First-principles data

Formula	Symmetry	System	Theory	Calculated electronic band gap [eV]	observed
Cs2TiF6	P-3m1	-	PBE	4.8	-
Os2P2NCl	Pc	-	LDA	0.2	-
lithium tetraselenophosphate	I-42m	-	TPSS	2.0	-
SnSi5Ge2C4	Pm	-	PBEsol	0.0	-
Mo3Ni(111)	Pm-3m	film 4.4 angstroms in thickness	PBEsol	0.0	-
tetragonal lanthanum carbide	I4/mmm	-	LDA	0.0	band gap = 0 eV (a metal, no gap)
Al2PAs(11-20)	R3m	film 5.9 angstroms in thickness	HSE03	0.7	-
In2PAs	P-4m2	-	HSEsol	0.5	-